{"compound": "Bi2 Ge1 Te4", "space_group": "R3m", "method": "HSE06", "calculated band gap [eV]": 0.44, "experiment": "Bi2 Ge1 Te4 (alloy, R-3m): band gap 0.18 eV (10 K, photon-energy-dependent ARPES)"}
{"compound": "(11-20) Br1 Cl1 Cs2 surface", "space_group": "R-3m", "system": "7.5 Å film", "method": "HSE06@PBE", "calculated band gap [eV]": 4.86}